DFT results

Task: estimate the GGA-PBE result for GaAl₃N₂P₂ (space group Pm).
Answer: ΔH_f -0.69 eV/atom

Task: estimate the GGA-PBEsol result for ZrC₂O₆ (space group C222) (at 1.5 GPa).
Answer: mean atomic volume 12.2 Å3/atom

Task: estimate the MACE-MPA-0 (machine-learned potential) result for TiMoCu (space group F-43m) (remark: without LO-TO splitting).
Answer: highest optical phonon frequency at Γ 161 cm-1

Q: What does WC give for PbBi₆Se₁₀ (space group R-3m) (remark: doubtful: the gap is so narrow that the bands may be crossed or inverted)?
A: The calculated bandgap is 0.12 eV.

Q: What does SevenNet-l3i5+D3(BJ) (machine-learned potential) give for cassiterite (stannic oxide) (-1% uniaxial strain along [001])?
A: The lowest zone-center optical phonon frequency (negative if imaginary) is 96.67 cm-1.

Q: What does RPBE give for B1 sodium hydride?
A: The ΔH_f is -0.21 eV/atom.
In the lab, it shows a formation enthalpy of -56.3 kJ/mol (at 298 K, from a table of selected values).

Task: estimate the MACE-MPA-0 (machine-learned potential) result for PtNi₂ (space group Cmcm).
Answer: mean atomic volume 12.6 Å3/atom

Q: What does GGA-PBE give for NdFeSi (space group P4/nmm) (-1.5% biaxial strain in the (001) plane)?
A: The mean atomic volume is 18.6 Å3/atom.

Q: What does AM05 give for a sheet of TiSnS4 (remark: doubtful)?
A: The workfunction is 6.23 eV.

Task: estimate the GGA-PBEsol result for Os₄Cd₃Si₃ (space group C2/m).
Answer: lattice parameter along the a axis 14.30 Å, cell parameter along the b axis 2.984 Å, c lattice constant 7.127 Å, volumetric mass density 13.22 g/cm3, mean nearest-neighbour distance 2.516 Å and cell angle beta (conventional cell) 102.3 deg

Q: What does r²SCAN give for α-Bi2O3 (space group P21/c) (+1.5% biaxial strain in the (010) plane)?
A: The lattice parameter along the a axis is 5.969 Å, the cell parameter along the b axis is 8.053 Å, the c lattice constant is 7.610 Å, the volumetric mass density is 9.177 g/cm3, the mean nearest-neighbour distance is 2.157 Å and the min. O–1NN distance is 2.135 Å.
In the lab, Bi2O3 (monoclinic alpha, P21/c) shows a = 5.849, b = 8.166, c = 7.51 Å (P21/c setting, on the paper's own axes). In the lab, unstrained Bi2O3 (α (bismite), P21/c) shows a density of 9.37 g/cm³ (calculated from unit cell, X-ray density).

Task: estimate the GGA-PBEsol result for CdSn5O6 (space group Cmm2) (remark: doubtful: it includes the strain energy of another functional's geometry).
Answer: ΔH_f -1.30 eV/atom

Q: What does GGA-PBEsol give for Ni₄Si₃Ge (space group Pm) (+2% uniaxial strain along [100])?
A: The strain-induced change in total energy is 2.707 meV per atom and the σ_uniaxial (tensile > 0) is 3.308 GPa.

Q: What does r²SCAN give for MgHgSe₂ (space group P3m1)?
A: The mean atomic volume is 27.9 Å3/atom.

Q: What does MACE-MPA-0 (machine-learned potential) give for In₂Al₃AsSb₄ (space group Imm2)?
A: The lowest zone-center optical phonon frequency (negative if imaginary) is 39.29 cm-1.

Task: estimate the HSE06@PBE result for Ge₅SnN₈ (space group Pm).
Answer: calculated lowest direct bandgap 2.850 eV

Task: estimate the optB86b-vdW result for HfTi₃O₈ (space group C2/m) (+1.5% uniaxial strain along [001]).
Answer: hole effective mass m_h* harmonically averaged over directions 3.436 m0

Task: estimate the r2SCAN+rVV10 result for Sr2Bi2Te5 (space group P-3m1) (remark: without LO-TO splitting).
Answer: highest optical phonon frequency at Γ 139 cm-1

Q: What does MACE-MPA-0 (machine-learned potential) give for Pb₂Sn₃C₅ (space group C2)?
A: The ΔH_f is 1.02 eV/atom.

Q: What does DFT-LDA give for Si₂C₃ (space group R3m) (at 3 GPa)?
A: The calculated bandgap is 0.00 eV.

Q: What does GGA-PBE give for HgIn2As2Br2 (space group C2) (+1.12% shear strain between [001] and [010])?
A: The CBM effective mass is 0.29 m0.

Q: What does GGA-PBEsol give for Ti₃VO₈ (space group Cmmm) (-1.2% biaxial strain in the (100) plane)?
A: The lattice parameter along the a axis is 6.491 Å, the cell parameter along the b axis is 6.416 Å, the c lattice constant is 5.758 Å, the volumetric mass density is 4.467 g/cm3, the mean nearest-neighbour distance is 1.912 Å and the min. Ti–1NN distance is 1.931 Å.

Task: estimate the r²SCAN result for Si₅GeN₈ (space group Pm) (-1.5% biaxial strain in the (001) plane).
Answer: calculated bandgap 4.81 eV

Q: What does GGA-PBEsol give for cubic BaTiO3 (space group Pm-3m) (+0.5% uniaxial strain along [110])?
A: The CBM effective mass is 0.57 m0.
Measurements on BaTiO3 (P4mm) find an electron mass of 6.5 m_e (n-type).